First-principles data

GFN1-xTB (tight binding) gives Al₅As₄P (Imm2) a bulk modulus of 68 GPa.
r2SCAN gives HfMoO₁₀W₂ (Cm) a mean distance from the Mo site to its 5 nearest neighbours of 1.937 Å.
r2SCAN predicts that Ca₃Ga₃O₁₄Si₂Ta (P321) (remark: doubtful) has a hole mass (harmonic mean over directions) of 3.618 m_e.
PBEsol gives As₂CdCuLa (P3m1) (remark: doubtful: the gap is so narrow that the bands may be inverted) a hole mass (harmonic mean over directions) of 0.197 m_e.
PBEsol gives HfO₈Si₂Sn (I4̄m2) an elastic constant C13 of 148.2 GPa, an elastic constant C33 of 463.2 GPa, an elastic constant C44 of 98.92 GPa, a Poisson's ratio (Hill average) of 0.300, a longitudinal speed of sound in a polycrystal of 7.507 km/s and a transverse speed of sound in a polycrystal of 4.010 km/s.
PBEsol gives HfO₄Pb (Cmmm) a calculated band gap of 0.89 eV.
rev-vdW-DF2+U gives NiO₂Zn (R3m) (spiral order, spins rotating in 90° steps) a density of states within about 0.4 eV of the Fermi level of 0.361 states/eV per atom, a largest spin moment on one atom of 1.555 μB and an energy relative to the parallel start of 99.18 meV per Ni atom.
BEEF-vdW predicts that Sc₄SeTe₂ (R3̄m) (+1% biaxial strain parallel to (112̄0)) has a density of states within about 0.2 eV of the Fermi level of 1.052 states/eV per atom.
r²SCAN+D3(BJ) gives Se₃Ti (Cmcm) (-1.2% biaxial strain parallel to (010)) a longest distance from Se to its first shell of neighbours of 2.926 Å and a strain normal to the (010) plane of 0.482 %.
As measured, BiISe (Pnma) has a smallest direct gap of 1.39 eV (film, room-temperature photoluminescence peak). LDA predicts that BiISe (P2₁/m) has a calculated smallest direct gap of 1.327 eV.
BLYP predicts that AlB2-type B₂Ti (P6/mmm) has a density of states within about 0.2 eV of the Fermi level of 0.150 states/eV per atom and a mean Fermi velocity of 4.222 10⁵ m/s.
DD-r²SCANH gives AgAlInLiS₄ (I4̄) a calculated smallest direct gap of 3.740 eV.
r2SCAN predicts that SrIn (P63/mmc) has a density of 4.016 g/cm³, a mean distance to the nearest neighbour of 3.189 Å, a lattice constant a of 4.817 Å, a lattice constant c of 16.66 Å and a shortest distance from In to another atom of 2.781 Å.
r2SCAN gives N₆Sc₈Zr (R3̄) a formation energy of -1.76 eV per atom.
r2SCAN predicts that Al₇InP₈ (P3̄m1) has a lattice constant a of 7.250 Å, a lattice constant c of 5.842 Å, a density of 3.443 g/cm³ and a mean distance to the nearest neighbour of 2.510 Å.
r2SCAN gives Au₂GaInTe₄ (I4̄2m) a formation energy of -0.28 eV per atom.